First-principles data

formula & symmetry & method & remark & bulk modulus [GPa] & experimental value \\
\hline
HfSnBr₆ & C2/m & r²SCAN+D3(BJ) & - & 18 & - \\
AgW₄ & I4/m & EAM (force field) & - & 254 & - \\
SnMg₃SrN₄ & Cm & PBEsol & - & 102 & - \\
Ga₅P₂As₂Sb & C2 & MACE-MPA-0 (machine-learned potential) & - & 67 & - \\
V2GaB & P63/mmc & HSE06 & - & 178 & - \\
Si3C2Sn & P3m1 & MACE-MPA-0 (machine-learned potential) & - & 111 & - \\
Ge₃Pb₆C & R3m & PET-OMAD-S (machine-learned potential) & - & 39 & - \\
B2 FeRh & - & PBEsol & - & 225 & - \\
Al₂InYN₄ & C2/m & PBEsol & - & 203 & - \\
Mo₄TaCo & Cmmm & EAM (force field) & - & 214 & - \\
Al₃Pd₄La₂Si & P4̄m2 & r2SCAN & - & 108 & - \\
In₂CuCo₂ & I4/mmm & PET-OMat-S (machine-learned potential) & - & 102 & - \\
NbS2 & Pa-3 & r²SCAN+D3(BJ) & - & 130 & NbS2 (3-layer polytype, R3m): bulk modulus 57 GPa (powder X-ray diffraction in a diamond anvil cell to 14 GPa) \\
Zn₂Ir₂TiHfMg₂ & P4̄m2 & HSE06 & - & 145 & - \\
Lu2Mn2O3Se2 & I4/mmm & PBEsol & not the ground state & 91 & - \\
Ga₃La₄ & R3̄ & PBEsol & - & 49 & - \\
WMo3TiC5 & Amm2 & PET-OMat-S (machine-learned potential) & - & 316 & - \\
Ba2TaGeO6 & P4/mmm & HSE06 & - & 120 & - \\
Lu2AsTe & P63/mmc & PBEsol & - & 80 & - \\
Mo6SnPb & Pm-3 & PET-OMAD-S (machine-learned potential) & - & 220 & - \\
CoLiNaS₂ & Cm & HSE06 & - & 43 & - \\
CaSrPb₂Se₄ & P2/m & PET-MAD-S 1.6 (machine-learned potential) & - & 48 & - \\
InSc₂B₂N₅ & P1̄ & SevenNet-l3i5+D3(BJ) (machine-learned potential) & - & 174 & - \\
Hg₂Cd₃Te₅ & Imm2 & Stillinger-Weber (force field) & - & 42 & - \\
ZnRu₂W & Fm3̄m & r2SCAN & - & 281 & - \\
rock-salt CaO & - & PBEsol & - & 116 & bulk modulus 111 GPa (300 K) \\
PtCoFe & Pnma & PBEsol & - & 229 & - \\
Mo4Ni & Fmmm & SevenNet-0 (machine-learned potential) & - & 235 & - \\
CaNaSbCl₆ & P312 & r2SCAN & - & 21 & - \\
InMg₂SrGe & I4mm & PET-OMat-S (machine-learned potential) & - & 38 & - \\
Pt & Fm-3m & PET-OMat-S (machine-learned potential) & - & 250 & bulk modulus 280 GPa (polycrystal, annealed, commercial purity) \\
AlInScN₃ & P3m1 & SevenNet-l3i5 (machine-learned potential) & - & 148 & - \\